Formula & Symmetry & System & Functional & Remark & Result & lab value \\
\hline
NbRuC & P3m1 & - & r²SCAN & - & mass per unit volume 8.858 g cm⁻³; mean nearest-neighbour distance 2.093 Å; length of lattice vector a 3.151 Å; lattice constant c 4.492 Å; average Ru-site bond length (3 nearest neighbors) 2.040 Å & - \\
MgHg2ZnTe2S2 & Fmm2 & - & HSE & - & mass per unit volume 5.988 g cm⁻³; mean nearest-neighbour distance 2.529 Å; length of lattice vector a 8.600 Å; lattice parameter b 8.679 Å; lattice constant c 12.04 Å; mean nearest-neighbour (NN) distance of sulfur for a coordination number of 4 2.534 Å & - \\
Pd4Mo & R-3m & - & r²SCAN & - & mass per unit volume 11.53 g cm⁻³; mean nearest-neighbour distance 2.670 Å; length of lattice vector a 4.385 Å; lattice constant c 13.54 Å; first-shell ⟨d⟩ at the Pd site 2.804 Å & - \\
Li2YAlSe2S2 & C2 & - & HSE & - & mass per unit volume 3.058 g cm⁻³; mean nearest-neighbour distance 2.385 Å; lattice parameter b 5.830 Å; lattice constant c 5.849 Å; conventional-cell β 116.4 deg; average Y-site bond length (4 nearest neighbors) 2.681 Å & - \\
HgTa2O6 & Imm2 & - & HSE & - & mass per unit volume 9.336 g cm⁻³; mean nearest-neighbour distance 1.981 Å; length of lattice vector a 5.617 Å; lattice parameter b 7.719 Å; lattice constant c 5.402 Å; average Hg-site bond length (5 nearest neighbors) 2.358 Å & - \\
C15 NbCr2 & Fd-3m & -0.8% strain applied along the [001] axis & r²SCAN & - & mass per unit volume 7.926 g cm⁻³; mean nearest-neighbour distance 2.576 Å; shortest bond length from Nb to its first coordination sphere 2.849 Å; longest center-to-vertex distance in the Nb coordination polyhedron 2.992 Å; mean transverse normal strain 0.328 % & unstrained NbCr2 (C15, Fd-3m): density 7.7 g/cm³ (298 K) \\
VNb2N3 & Cm & - & r²SCAN & - & mass per unit volume 7.609 g cm⁻³; mean nearest-neighbour distance 2.142 Å; length of lattice vector a 7.511 Å; lattice parameter b 2.898 Å; lattice constant c 5.727 Å; conventional-cell β 102.5 deg & - \\
Ni2CuIn3 & P-3m1 & - & r²SCAN & - & mass per unit volume 9.364 g cm⁻³; mean nearest-neighbour distance 2.707 Å; length of lattice vector a 4.446 Å; lattice constant c 5.443 Å; first-shell ⟨d⟩ at the In site 2.866 Å & - \\
Nb & Pm-3n & - & r²SCAN & - & mass per unit volume 8.335 g cm⁻³; mean nearest-neighbour distance 2.723 Å; length of lattice vector a 5.290 Å; first-shell ⟨d⟩ at the Nb site 3.048 Å & Nb (cubic, Im-3m): density 8.57 g/cm³ (298 K) \\
CoTe & P6_3/mmc & - & GGA-PBEsol & - & mass per unit volume 9.272 g cm⁻³; mean nearest-neighbour distance 2.576 Å; length of lattice vector a 3.851 Å; lattice constant c 5.203 Å; average Te-site bond length (6 nearest neighbors) 2.576 Å & density 8.77 g/cm³ (B8), a = 3.88, c = 5.37 Å (B8) \\
Y3InO6 & R3 & - & HSE & - & mass per unit volume 5.653 g cm⁻³; mean nearest-neighbour distance 2.189 Å; length of lattice vector a 5.695 Å; lattice constant c 14.98 Å; mean nearest-neighbour (NN) distance of indium for a coordination number of 6 2.212 Å; mean nearest-neighbour (NN) distance of yttrium for a coordination number of 6 2.283 Å & - \\
SrB2C2 & P4/mbm & - & r²SCAN & - & mass per unit volume 3.716 g cm⁻³; mean nearest-neighbour distance 1.809 Å; length of lattice vector a 5.391 Å; lattice constant c 4.098 Å; average Sr-site bond length (16 nearest neighbors) 2.903 Å & - \\
Li2ReBr2Cl4 & P-1 & - & r²SCAN+rVV10 & not the ground state & mass per unit volume 4.061 g cm⁻³; mean nearest-neighbour distance 2.434 Å; length of lattice vector a 6.286 Å; lattice parameter b 6.316 Å; lattice constant c 6.823 Å; mean nearest-neighbour (NN) distance of chlorine for a coordination number of 3 2.478 Å & - \\
La2SeS3 & Imm2 & - & r²SCAN & - & mass per unit volume 4.597 g cm⁻³; mean nearest-neighbour distance 2.633 Å; length of lattice vector a 4.282 Å; lattice parameter b 13.68 Å; lattice constant c 5.588 Å; mean Se NN distance 2.252 Å & - \\
Zr2Zn & I4/mmm & - & r²SCAN & - & mass per unit volume 6.724 g cm⁻³; mean nearest-neighbour distance 2.920 Å; length of lattice vector a 3.291 Å; lattice constant c 11.30 Å; average Zr-site bond length (12 nearest neighbors) 3.120 Å & a = 3.3, c = 11.26 Å (MoSi2 type) \\
AgCuO2 & C2/m & - & GGA-PBEsol & - & mass per unit volume 7.108 g cm⁻³; mean nearest-neighbour distance 1.921 Å; length of lattice vector a 6.235 Å; lattice parameter b 2.791 Å; lattice constant c 5.809 Å; conventional-cell β 109.9 deg & a = 6.076, b = 2.809, c = 5.873 Å (neutron powder diffraction, on the paper's own axes) \\
V3CN2 & Amm2 & - & r²SCAN & - & mass per unit volume 5.689 g cm⁻³; mean nearest-neighbour distance 1.931 Å; length of lattice vector a 2.688 Å; lattice parameter b 8.600 Å; lattice constant c 4.871 Å; first-shell ⟨d⟩ at the V site 2.007 Å & - \\
Cr5Pt & Cmmm & - & GGA-PBEsol & doubtful & mass per unit volume 10.28 g cm⁻³; mean nearest-neighbour distance 2.445 Å; length of lattice vector a 4.112 Å; lattice parameter b 12.11 Å; lattice constant c 2.952 Å; first-shell ⟨d⟩ at the Cr site 2.652 Å & - \\
HgCd3Se2Te2 & Amm2 & - & r²SCAN & - & mass per unit volume 6.153 g cm⁻³; mean nearest-neighbour distance 2.719 Å; length of lattice vector a 4.507 Å; lattice parameter b 9.001 Å; lattice constant c 12.65 Å; average Hg-site bond length (4 nearest neighbors) 2.764 Å & - \\
MgAg5 & P-62m & - & r²SCAN & - & mass per unit volume 8.958 g cm⁻³; mean nearest-neighbour distance 2.903 Å; length of lattice vector a 5.028 Å; lattice constant c 4.772 Å; average Ag-site bond length (12 nearest neighbors) 2.909 Å & - \\
cubic Na3Sb & - & under biaxial strain of +2.25% in the (001) plane & r²SCAN & - & mass per unit volume 3.026 g cm⁻³; mean nearest-neighbour distance 3.241 Å; shortest bond length from Sb to its first coordination sphere 3.241 Å; longest center-to-vertex distance in the Sb coordination polyhedron 3.241 Å; strain along the (001) plane normal -2.814 % & unstrained Na3Sb (hexagonal, P63/mmc): density 2.67 g/cm³ (calculated from crystal structure) \\
PdCu4In & F-43m & - & r²SCAN & - & mass per unit volume 9.740 g cm⁻³; mean nearest-neighbour distance 2.565 Å; length of lattice vector a 6.870 Å; average Pd-site bond length (16 nearest neighbors) 2.879 Å & - \\
CaPt5Bi6 & R32 & - & GGA-PBEsol & - & mass per unit volume 13.22 g cm⁻³; mean nearest-neighbour distance 2.775 Å; length of lattice vector a 6.509 Å; lattice constant c 23.31 Å; mean nearest-neighbour (NN) distance of calcium for a coordination number of 6 3.203 Å; mean nearest-neighbour (NN) distance of platinum for a coordination number of 6 2.872 Å & - \\
BaPd2Sn & R-3m & - & r²SCAN & - & mass per unit volume 7.493 g cm⁻³; mean nearest-neighbour distance 2.853 Å; length of lattice vector a 4.633 Å; lattice constant c 16.77 Å; average Pd-site bond length (6 nearest neighbors) 2.776 Å & - \\
Y5N4 & R-3m & - & r²SCAN+D3(BJ) & - & mass per unit volume 5.577 g cm⁻³; mean nearest-neighbour distance 2.375 Å; length of lattice vector a 3.471 Å; lattice constant c 42.84 Å; first-shell ⟨d⟩ at the Y site 2.433 Å & - \\
In2Ga2BNP4 & Cm & - & HSE & - & mass per unit volume 4.728 g cm⁻³; mean nearest-neighbour distance 2.110 Å; length of lattice vector a 12.12 Å; lattice parameter b 3.705 Å; lattice constant c 9.266 Å; conventional-cell β 119.1 deg & - \\
Ti3Te4 & R-3m & - & rVV10 & - & mass per unit volume 5.868 g cm⁻³; mean nearest-neighbour distance 2.819 Å; length of lattice vector a 3.920 Å; lattice constant c 41.72 Å; average Ti-site bond length (6 nearest neighbors) 2.865 Å & - \\
MgO & R3m & - & r²SCAN & - & mass per unit volume 2.828 g cm⁻³; mean nearest-neighbour distance 1.973 Å; length of lattice vector a 3.266 Å; lattice constant c 38.44 Å; average Mg-site bond length (4 nearest neighbors) 1.975 Å & MgO (Fm-3m): density 3.58 g/cm³ (Irtran 5) \\
hexagonal-diamond Ge & - & initially hexagonal diamond & r²SCAN & - & mass per unit volume 5.286 g cm⁻³; mean nearest-neighbour distance 2.452 Å; length of lattice vector a 3.996 Å; lattice constant c 6.599 Å; smallest separation between any germanium atom and another atom 2.452 Å & Ge (P63/mmc): a = 3.986, c = 6.577 Å (nanostructure, synchrotron X-ray diffraction); Ge (fcc, Fd-3m): density 5.32 g/cm³ (293 K) \\
SrCaSn2O6 & Imm2 & - & HSE & - & mass per unit volume 5.938 g cm⁻³; mean nearest-neighbour distance 2.123 Å; length of lattice vector a 5.689 Å; lattice parameter b 7.977 Å; lattice constant c 5.682 Å; average Ca-site bond length (5 nearest neighbors) 2.429 Å & - \\
Zr2Ni2GeSi & P4mm & - & r²SCAN & - & mass per unit volume 7.182 g cm⁻³; mean nearest-neighbour distance 2.512 Å; length of lattice vector a 3.803 Å; lattice constant c 6.402 Å; average Zr-site bond length (13 nearest neighbors) 3.009 Å & - \\
IrPt2Zn & P4/mmm & - & r²SCAN & - & mass per unit volume 18.51 g cm⁻³; mean nearest-neighbour distance 2.709 Å; length of lattice vector a 3.831 Å; lattice constant c 3.959 Å; average Ir-site bond length (12 nearest neighbors) 2.739 Å & - \\